Computed values

Formula; Space group; Case; Functional; Remark; Result; lab value
tetragonal V3HfP2; I4mm; -; r2SCAN+SOC; -; theoretical band gap 0.00 eV; -
rhombohedral HfBi2SrO6; R3; under 9 GPa; r²SCAN; -; lowest optical phonon at the zone centre (negative if imaginary) 93.56 cm⁻¹; -
solid hydrogen peroxide (HO); -; under 4 GPa; vdW-DF-cx; -; volume 6.4 Å³ per atom; HO (P41212) at ambient pressure: volume 8.24 Å³/atom (diffraction)
trigonal RuZr2; P-3m1; -; HSE06; -; density of states within about 0.2 eV of the Fermi level 0.995 states/eV per atom; -
tetragonal Ti2ZrN3; P4/mmm; -; PBEsol; -; formation energy -1.86 eV per atom; -
rhombohedral SnRbP; R3m; -; HSE12; -; "theoretical smallest direct gap 1.698 eV; hole mass (harmonic mean over directions) 0.348 m_e"; -
cubic ordered Mg0.75Zn0.25O; P-43m; -; GLLB-SC; -; theoretical band gap 5.63 eV; -
triclinic selenium monosulfide; P1; (010) plane strained biaxially by -1.5%; HSE06+D3; -; lowest optical phonon at the zone centre (negative if imaginary) 49.24 cm⁻¹; -
rhombohedral Lu2OSeF2; R-3m; (11-20) plane strained biaxially by +2%; r²SCAN; -; static dielectric constant 16.6; -
orthorhombic SnHgAg2S2Se2; Fmm2; -; PBEsol; without LO-TO splitting; highest zone-center phonon 305 cm⁻¹; -
CuPt-ordered GaP0.5As0.5; -; (0001) plane strained biaxially by +1%; HSE06; -; theoretical smallest direct gap 1.756 eV; GaP0.5As0.5 (alloy, F-43m): smallest direct gap 2.04 eV (polycrystal, 1e+17 carriers per cm³, 300 K, electroreflectance)
orthorhombic molybdenum diphosphide; Cmc2_1; (100) plane strained biaxially by -1%; PET-MAD-S 1.6 (machine-learned potential); -; volume 14.6 Å³ per atom; -